First-principles data

With DFT-r2SCAN, we obtain for tetragonal FeCo$_{4}$Sn$_{5}$ (#123) a density of states N(E) averaged over approximately E$_{F}$ ± 0.2 eV of 0.352 states/eV per atom and a spin polarization P close to the Fermi level of -24.03 %.
When unstrained SnO (P4/nmm) is measured, the volume is 18.13 Å³/atom (296 K, diffraction). With r2SCAN+rVV10, we obtain for orthorhombic SnO (#29) (+3% [100] uniaxial strain) a volume per atom of 19.5 Å³ per atom.
Calculations on WAs2 (Pa-3) with PET-MAD-S 1.6 (machine-learned potential) yield a shear modulus (VRH average) of 11.85 GPa, an isotropic Young's modulus in the Voigt–Reuss–Hill (VRH) scheme of 34.63 GPa, a total-energy difference E − E_C2/m of 544.1 meV atom⁻¹, a Poisson's ratio ν$_{H}$ in the Hill approximation of 0.462, a longitudinal sound velocity v$_{l}$ (polycrystalline) of 4.226 km/s and a shear sound speed (polycrystalline) of 1.129 km/s.
With DFT-r2SCAN, we obtain for monoclinic Ti$_{2}$W$_{2}$CoPt$_{3}$Si$_{8}$ (#12) a density of states N(E) averaged over approximately E$_{F}$ ± 0.4 eV of 0.425 states/eV per atom.